Calculated properties

| crystal | symmetry | system | theory | remark | result | experiment |
|---|---|---|---|---|---|---|
| Pd$_{4}$AuB (10$\bar{1}$) | C2/m, monoclinic | - | r2SCAN | on (10−1), next to Pd | barrier to splitting adsorbed H2S in r2SCAN 0.25 eV; transition-state energy for splitting H2S in r2SCAN -0.636 eV; energy of H2S's fragments side by side in r2SCAN -1.56 eV | - |
| HfTaN$_{2}$ | Pbcm, orthorhombic | Br in an interstitial position | r2SCAN | with the framework broken | binding energy of one added Br atom -10.32 eV | - |
| tetragonal SiS$_{2}$ (110) | I$\bar{4}$2d, tetragonal | - | r²SCAN+rVV10 | - | surface energy 0.80 J/m² | - |
| NbON | I4$_{1}$md, tetragonal | - | G0W0 with spin-orbit coupling | - | calculated band gap 1.99 eV | NbON (P21/c): optical gap 2.1 eV (at an unstated temperature, on a film) |
| orthorhombic HoAlO$_{3}$ | - | - | r2SCAN | - | depth of the self-trapped hole's level 1.45 eV; hole self-trapping energy 0.464 eV | - |
| CuMg$_{2}$InS$_{4}$ (101) | I$\bar{4}$2m, tetragonal | - | r2SCAN | - | surface energy 0.67 J/m² | - |
| ThSi2-type YSi$_{2}$ | I4$_{1}$/amd, tetragonal | - | r2SCAN | - | density 4.18 g/cm³; energy above competing phases 78 meV/atom; cohesive energy 5.05 eV/atom; states at Fermi level 0.42 per eV per atom | density 4.39 g/cm³ (tetragonal, theoretical density) |
| La$_{5}$B$_{2}$N$_{6}$ | C2/m, monoclinic | - | r2SCAN | - | density 6.57 g/cm³; energy above competing phases -7 meV/atom; cohesive energy 6.21 eV/atom; states at Fermi level 0.09 per eV per atom | La5B2N6 (monoclinic): density 6.55 g/cm³ (X-ray density) |
| Y$_{2}$C$_{2}$Te | C2/c, monoclinic | - | r²SCAN+rVV10 | - | density 5.48 g/cm³; energy above competing phases 31 meV/atom; cohesive energy 6.26 eV/atom; states at Fermi level 0.21 per eV per atom | - |
| Ag$_{3}$BiTe$_{4}$ (1$\bar{1}$0) | P$\bar{1}$, triclinic | - | r²SCAN+rVV10 | - | surface energy 0.42 J/m² | - |
| Ba$_{3}$In$_{2}$(AsO$_{4}$)$_{4}$ | P2$_{1}$/c, monoclinic | neutral missing O atom, μ_O at the O-rich limit | HSE06 | - | formation energy 2.48 eV | - |
| Ca$_{3}$SiBr$_{2}$ (001) | Immm, orthorhombic | - | r²SCAN+rVV10 | - | surface energy 0.33 J/m² | - |
| Gd$_{2}$CoSn$_{6}$ | Cmmm, orthorhombic | - | r2SCAN | - | bulk modulus 67 GPa | - |
| La$_{6}$IrO$_{12}$ | R$\bar{3}$, rhombohedral | - | HSE06 | - | calculated band gap 2.26 eV | - |
| CsV$_{2}$Br$_{6}$ | P$\bar{3}$1m, trigonal | - | r²SCAN+rVV10 | - | density 3.81 g/cm³; energy above competing phases 57 meV/atom; cohesive energy 3.57 eV/atom | - |
| Ca$_{16}$TiSn$_{15}$O$_{48}$ | P$\bar{1}$, triclinic | - | r²SCANh | - | formation energy -2.56 eV per atom | - |
| InSn3Bi | P21/m | - | r²SCAN+rVV10 | - | surface energy of the lowest termination of the easiest face 0.42 J/m²; work function of the lowest termination of the easiest face 4.16 eV | - |
| Ga4As3P | P-43m | - | a fit to the RPA's screening (on r²SCAN's bands) | - | inverse range of the screening 1.20 Å⁻¹ | - |
| CaFe2O4-type SrIn$_{2}$O$_{4}$ | - | Au-on-In substitution | r²SCAN, against HSE06's band edges | - | defect's donor level, below the conduction-band bottom 1.52 eV; defect's acceptor level, above the valence-band top 2.92 eV; defect's deepest level, from the nearer band edge 1.62 eV | - |
| La$_{5}$Ir$_{2}$Hg$_{2}$ | Cmce, orthorhombic | - | r2SCAN | - | mean energy of a set of vacancies 0.78 eV | - |
| CaZn$_{7}$Sn$_{8}$As$_{16}$ | I$\bar{4}$, tetragonal | - | r2SCAN | - | magnetic moment 0.00 μB per atom | - |
| AgC$_{4}$N$_{3}$ (010) | Ima2, orthorhombic | - | HSE06, as a correction to r²SCAN+rVV10 | - | ionisation energy by HSE06 at the most stable face 6.73 eV; electron affinity by HSE06 1.90 eV | - |
| Li4SrCu2 | Cmmm | (061) surface | r2SCAN | - | surface energy 0.61 J/m² | - |
| CdSb$_{2}$O$_{6}$ | P4$_{2}$/mnm, tetragonal | - | HSE06 | - | formation energy -1.32 eV per atom | - |
| Y9Sb5O5 | P4/n | - | r²SCAN+rVV10 | - | volume 22.4 Å³ per atom | - |
| FeNi2 | I41/amd | (114) surface | r2SCAN | - | work function 4.69 eV | - |
| Zr$_{3}$GeSi | Cmmm, orthorhombic | - | r2SCAN | - | shear modulus 90 GPa; Young's modulus 220 GPa | - |
| DyCd5 | Cmmm | - | r2SCAN | - | mean energy of a set of vacancies 0.80 eV | - |
| Ca$_{4}$FeNi$_{2}$C$_{5}$ | C2/m, monoclinic | - | r²SCAN+rVV10 | - | volume 15.7 Å³ per atom | - |
| Ag$_{8}$Cd$_{16}$Ga$_{7}$AlS$_{32}$ (110) | Cm, monoclinic | - | r2SCAN | - | surface energy 0.36 J/m² | - |
| Dy5S4 | R-3m | (10-110) surface | r2SCAN | - | adsorption energy of whole H2 in r2SCAN -0.15 eV | - |
| ScGeTe$_{3}$ | P2$_{1}$/m, monoclinic | - | r²SCAN+rVV10 | - | density 5.60 g/cm³; energy above competing phases 72 meV/atom; cohesive energy 3.83 eV/atom; states at Fermi level 0.37 per eV per atom | - |